According to r2SCAN meta-GGA, Na2MnH9 (space group #189) has a valence-band separation Ev1 − Ev2 of 0.07 eV. According to r2SCAN meta-GGA, the 99Ru Mössbauer parameters of Mn3CoRu2As3 (space group #38) has a chemical isomer shift of Ru relative to ruthenium metal of -0.56 mm/s, a Ru quadrupole interaction eQV_zz of 0.07 mm/s, an EFG Vzz (Ru) of 0.91 ×10²¹ V/m² and an electric field gradient asymmetry η at the ruthenium nucleus of 0.12. At the r²SCAN+rVV10 level, CaAuScTe3 (space group #63) shows an Au 5d orbital occupancy per atom of 9.8, a barycentre of the filled part of the Au 5d band referenced to the valence band edge Ev of -4.82 eV, a Sc 3d orbital occupancy per atom of 1.7, a barycentre of the filled part of the Sc 3d band referenced to the valence band edge Ev of -2.76 eV, a Te 5s orbital occupancy per atom of 1.8 and a barycentre of the filled part of the Te 5s band referenced to the valence band edge Ev of -11.69 eV. At the r²SCAN+U level, fresnoite-type Rb2V3O8 shows a μ_0M_s of 0.052 T. At the r2SCAN meta-GGA level, Ba5RhAu (space group C2/c) shows a plasma energy of 1.25 eV, a √⟨v_F²⟩ of 2.40 ×10⁵ m/s, a ρλ of 80.7 ×10⁻¹⁶ Ω m², a smallest intraband plasma frequency of 1.18 eV, a plasma frequency along the direction where it is highest of 1.30 eV and a resistivity–mean free path product along the best axis of 75.7 ×10⁻¹⁶ Ω m². According to r2SCAN meta-GGA, Sc6Zn2Ga (space group #71) has an unscreened Drude ħω_p of 1.57 eV, a lowest bare plasma energy over all polarisations of 1.34 eV, a lowest-energy plasmon of 13.37 eV, a plasmonic quality factor −ε1/ε2 at 633 nm of 0.32, a fraction of incident sunlight absorbed by an opaque specimen of 42 % and a visible transmittance T_vis at a film thickness of 10 nm of 31 %. At the r2SCAN meta-GGA level, PdPt12Zn3 (space group #123) shows an E_f of -0.30 eV/atom. At the r²SCAN+rVV10 level, Rb4AuI2Cl (space group #10) shows an average electron effective mass of 0.84 m_e. According to r2SCAN meta-GGA, Pd6InBi (space group #123) has an elastic stiffness C11 of 210 GPa, an elastic stiffness C12 of 125 GPa, an elastic stiffness C13 of 125 GPa, an elastic stiffness C33 of 207 GPa, an elastic stiffness C44 of 64.4 GPa and an elastic stiffness C66 of 63.0 GPa. At the r2SCAN meta-GGA level, bcc niobium shows an E_f of 0.00 eV/atom. At the HSE06 hybrid DFT level, KSr2F6 (space group #71) shows a computed Eg of 2.81 eV. Experiment gives C5HF4N (Pnma) a volume of 11.86 Å³/atom (100 K, diffraction). At the r²SCAN+rVV10 level, C5HF4N (space group #62) shows a V/N of 11.1 Å3/atom. According to r²SCAN+rVV10, Y2AuTe (space group #63) has a V/N of 26.4 Å3/atom. At the r2SCAN meta-GGA level, BaIr2P2 (space group #139) shows a plasma energy of 4.34 eV, a √⟨v_F²⟩ of 5.45 ×10⁵ m/s, a ρλ of 15.1 ×10⁻¹⁶ Ω m², a smallest intraband plasma frequency of 4.15 eV, a plasma frequency along the direction where it is highest of 4.43 eV and a resistivity–mean free path product along the best axis of 14.4 ×10⁻¹⁶ Ω m². According to r2SCAN meta-GGA, La2Pd5Zn5 (space group #47) has a plasma energy of 4.54 eV, a √⟨v_F²⟩ of 5.13 ×10⁵ m/s, a ρλ of 13.6 ×10⁻¹⁶ Ω m², a smallest intraband plasma frequency of 3.58 eV, a plasma frequency along the direction where it is highest of 5.92 eV and a resistivity–mean free path product along the best axis of 8.28 ×10⁻¹⁶ Ω m². According to r2SCAN meta-GGA, Nb3V2Ge3 (space group #193) has a N_4d(EF) of Nb in states/(eV·Nb atom) of 0.95, a N_3d(EF) of V in states/(eV·V atom) of 0.71, a N_4s(EF) of Ge in states/(eV·Ge atom) of 0.010 and a N_4p(EF) of Ge in states/(eV·Ge atom) of 0.071.